Computed values

* Ga₃AsP₂O₁₂ (space group C2, no. 5): DFT-LDA (remark: doubtful: it includes the strain energy of another functional's geometry) energy of mixing from GaPO4 and GaAsO4 in the P3121 structure 1.245 meV/atom
* YFe₂Si₂ (space group I4/mmm, no. 139), (100) face, slab thickness = 5.9 Å: revPBE (remark: doubtful: it includes the strain energy of another functional's geometry) surface energy 2.21 J/m2
* La₇Sc (space group P-6m2, no. 187): r2SCAN meta-GGA density of states within about 0.4 eV of the Fermi level 1.686 states/eV per atom, highest zone-centre vibration of the computed cell 118.0 cm⁻¹
* zinc metastannate (space group R32, no. 155), Zn-site Bi, 1 of 8 replaced: DFT (PBEsol) computed widest gap near the Fermi level 0.938 eV, computed gap between filled and empty levels 0.000 eV [measured: ZnSnO3 (phase not stated): band gap 3.5 eV (1e+20 carriers per cm³)]
* ZnGa₂S₂Se₂ (space group Cmm2, no. 35), neutral Ga vacancy, 28-atom supercell: DFT (PBEsol) net spin moment of the cell 1 μB, largest spin moment on one atom 0.207 μB
* Ge₇C (space group P-3m1, no. 164): PET-OMat-S (machine-learned potential) elastic constant C44 39.87 GPa, Poisson's ratio (Hill average) 0.232, Vickers hardness (empirical estimate) 6.504 GPa
* ordered Hf₀.₅Zr₀.₅ (space group P-6m2, no. 187): DFT (PBEsol) volume 22.0 Å³/atom
* InGaScAlO₆ (space group Cm, no. 8): DFT (PBEsol) volume 11.3 Å³/atom
* scheelite-type PbWO4 (space group I41/a), (001) surface, 11.6 Å film: HSE06@PBE (remark: doubtful: the step to a band edge, which was taken from another method's bands, may not hold here) computed smallest direct gap 4.074 eV [measured: bulk PbWO4 (I41/a): optical gap 4.3 eV (exciton peak from polarized reflectivity)]
* Ga₆PAs₃Sb₂ (space group Pmm2, no. 25), Ga-site Sn (site 5 of 6), 16.7% Sn doping: SCAN computed gap between filled and empty levels 0.000 eV
* ordered AlTe₀.₅Se₀.₁₂₅S₀.₃₇₅, sheet: MS2 ionization potential 5.33 eV
* TiMoN₂ (space group P-3m1, no. 164), (10-10) face, slab thickness = 7.4 Å: DFT (PBE) mean distance to the nearest neighbour 2.081 Å, distance between the film's outermost nuclei 6.187 Å, shortest distance between two atoms 1.991 Å
* Sn₃SSeTe (space group P3m1, no. 156), (11-20) face, slab thickness = 6.4 Å: DFT (PBEsol) ionization potential 4.27 eV
* titanium dioxide (space group Pnma, no. 62), (010) face, slab thickness = 5.6 Å: DFT (PBEsol) surface energy 0.30 J/m2 [measured: TiO2 (rutile, P42/mnm): mean surface energy 2.2 J/m² (surface enthalpy)]
* TiSnSe4, sheet: PW91 density of states within about 0.4 eV of the Fermi level 0.286 states/eV per atom
* SnGeSTe (space group R3m), P substituting for S, 25% P: r2SCAN meta-GGA lattice constant a 4.065 Å, mean distance from the doped site to its 6 nearest neighbours 2.833 Å, change in volume per atom -2.747 %
* SnSi₅ (space group P2₁/m, no. 11): r2SCAN meta-GGA density 3.228 g/cm³, mean distance to the nearest neighbour 2.384 Å, lattice constant a 5.624 Å, lattice constant b 3.970 Å, lattice constant c 11.94 Å, β of the conventional cell 90.07 °
* CoNi3Si8 (space group Pm-3m): rSCAN density of states within about 0.4 eV of the Fermi level 0.180 states/eV per atom
* Li₃SrGaTe₄ (space group P-43m, no. 215), Ga-site Hg, 1 of 4 replaced: PBE+U largest spin moment on one atom 0.058 μB
* Cd2Zn3S3Te2 (space group R3m), Sb substituting for Te (site 2 of 2), 1 in 8: r2SCAN meta-GGA substitution energy 1.51 eV
* ScNbGa₂ (space group P4/mmm, no. 123), (110) face, slab thickness = 10.2 Å: DFT (PBEsol) density of states within about 0.2 eV of the Fermi level 0.727 states/eV per atom
* InGaAsSb (space group R3m), (11-20) surface, 6.6 Å film: PW91 computed band gap 0.35 eV
* wurtzite CuCl (space group P63mc), (10-10) surface, 6.6 Å film: MACE-MPA-0+D3(BJ) (machine-learned potential) surface energy 0.20 J/m2
* Cr₂AlB₂ MAB phase, at a (100) biaxial strain of +1%, indices referred to the ordered structure's axes: DFT (PBEsol) lattice constant a 2.891 Å, lattice constant b 11.09 Å, lattice constant c 2.930 Å [measured: Cr2AlB2 (Cmmm): a = 2.939, b = 11.06, c = 2.971 Å (powder X-ray diffraction, on the paper's own axes)]